## layered RhLiO2 (space group R-3m, #166)
AFQMC on the volume (against r2SCAN) results
correction by AFQMC to the volume: 0.0 %

## AlAu (space group Pnma, #62)
r2SCAN meta-GGA results
volume: 17.3 Å³ per atom

## Hf5ZrC4 (space group C2/m), (100) surface
r2SCAN meta-GGA results
work function: 3.24 eV

## Sr3Ta2O7 (space group I4/mmm)
r2SCAN meta-GGA results
energy of formation: -3.10 eV per atom

## hexagonal rubidium hexafluoromanganate(IV)
r2SCAN+U results
density: 3.89 g/cm³
energy above competing phases: -62 meV/atom
measured: density = 3.98 g/cm³ (hexagonal, K2MnF6 type, X-ray density)

## CrFeTeO6 (space group P4_2nm, #102)
G0W0@r2SCAN results
least direct gap within one spin by G0W0 from r2SCAN: 2.22 eV
splitting of the conduction edge between the spins by G0W0 from r2SCAN: 0.83 eV
band gap by G0W0 from r2SCAN: 2.22 eV
splitting of the valence edge between the spins by G0W0 from r2SCAN: 0.78 eV

## Cd2HgTe2S(310) slab (space group Cmc2_1, #36)
r2SCAN+rVV10 results
surface energy: 0.34 J/m²

## TaRhSn (space group F-43m)
HSE06 hybrid DFT results
computed least direct gap: 2.09 eV

## LiAsSe2 (space group Cc, #9)
diffusion Monte Carlo on cohesion (with LDA's fixed nodes) results
cohesive energy by diffusion Monte Carlo: 2.99 eV per atom

## AlCo3Tc2 (space group Cmmm, #65), no spin
r2SCAN meta-GGA results
volume: 12.0 Å³ per atom

## ε-SnAg3
the RPA on the bulk modulus (on r2SCAN's orbitals) results
bulk modulus by the RPA: 97.8 GPa

## dolomite-type MgSnB2O6
r2SCAN meta-GGA results
energy to give off O2: 5.83 eV per molecule
mass that the first step gives off as O2: 12.3 %

## double perovskite NbScBa2O6
G0W0 with the Bethe-Salpeter equation (from r2SCAN) results
computed optical gap by G0W0 and the Bethe-Salpeter equation: 4.07 eV
energy of the lowest direct exciton by G0W0 and the Bethe-Salpeter equation: 4.07 eV
computed binding energy of the exciton that the optical gap counts: 0.57 eV

## GaIn3Sb4 (space group I-42m, #121)
HSE06 hybrid DFT results
computed band gap: 0.43 eV

## NaPb2S3 (space group Immm)
r2SCAN meta-GGA results
net moment: 0.00 μB per atom

## Ti5Fe7O18 (space group P1, #1)
r2SCAN+U results
net moment: 0.13 μB per atom

## Li3SbO4 (lithium orthoantimonate) (space group P2/c, #13)
r2SCAN meta-GGA results
energy of formation: -2.02 eV per atom

## TiLiO2 (space group I4_1/amd, #141)
r2SCAN meta-GGA results
bulk modulus: 174 GPa

## Sn2Na2S3 (space group P-1, #2), no spin
r2SCAN+rVV10 results
density: 3.52 g/cm³
cohesive energy: 3.48 eV/atom

## VZr15O32 (space group P1, #1)
r2SCAN+U results
energy of formation: -3.74 eV per atom

## Sr3Li4Ge2N6 (space group C2/m, #12)
AFQMC on cohesion (against r2SCAN) results
correction by AFQMC to the cohesive energy: 0.04 eV per atom

## niccolite (nickel arsenide), (10-12) surface plane, no spin
r2SCAN+rVV10 results
work function: 5.10 eV

## C14 Laves phase Tc2Sc(10-10) slab (space group P6_3/mmc, #194)
r2SCAN meta-GGA results
work function: 3.67 eV

## SnCdGeAsP (space group I4_1md, #109)
HSE06 hybrid DFT results
computed band gap: 0.00 eV

## LuFe4Al8 (space group I4/mmm)
r2SCAN meta-GGA results
largest atomic moment: 1.95 μB
magnetisation: 0.43 T
size of the spin polarisation at Fermi level: 45 %
lead of parallel spins over the best other order: 5 meV per magnetic atom
measured: ordered moment = 1.3 μB (for Fe)

## SnMg7 (space group P-6m2, #187)
r2SCAN meta-GGA results
volume: 22.6 Å³ per atom

## Sr3Si4P6 (space group P2_1/m, #11)
r2SCAN meta-GGA results
energy of formation: -0.78 eV per atom

## ZnAl2Se2S2 (space group C2)
AFQMC on cohesion (against r2SCAN) results
correction by AFQMC to the cohesive energy: 0.07 eV per atom

## ScSb5O9 (space group Cm, #8)
r2SCAN+rVV10 results
density: 5.78 g/cm³
energy above competing phases: 140 meV/atom
cohesive energy: 4.64 eV/atom

## thortveitite-type indium germanate
r2SCANh results
computed band gap: 3.72 eV
measured: band gap = 4.43 eV

## RhEr4Te3 (space group P2/c, #13)
r2SCAN+rVV10 results
remark: 4f moments left out
net moment: 0.00 μB per atom

## In2GeI8 (space group C2/m, #12)
HSE06 hybrid DFT results
computed band gap: 2.28 eV